r2SCAN, from the optical spectrum run on In₃NbS₂ [P6̄m2, no. 187] finished: free-carrier plasma frequency ωp = 6.03 eV
r2SCAN, from the optical spectrum run on 1T-TiSe2 [P-3m1] finished: free-carrier plasma frequency ωp = 1.95 eV; vs experiment: plasma energy = 0.992 eV (single crystal, in the basal plane, 300 K, Drude-Lorentz fit to infrared reflectance)
r2SCAN, from the optical spectrum run on NpTc₃C [Pm3̄m, no. 221] finished: free-carrier plasma frequency ωp = 5.36 eV
r2SCAN+rVV10, from the optical spectrum run on NiAs-type PtBi [P63/mmc] finished: free-carrier plasma frequency ωp = 7.26 eV
r2SCAN, from the optical spectrum run on α-NaHg finished: free-carrier plasma frequency ωp = 5.09 eV
r2SCAN, from the optical spectrum run on PdGaAl [Pnma, no. 62] finished: free-carrier plasma frequency ωp = 8.25 eV
r2SCAN, from the optical spectrum run on CaYPd2 [Fm-3m] finished: free-carrier plasma frequency ωp = 5.79 eV
PBEsol, from the optical spectrum run on ScAlTe [P4/nmm], wavelength: 800, thickness: 10 finished: free-carrier plasma frequency ωp = 4.90 eV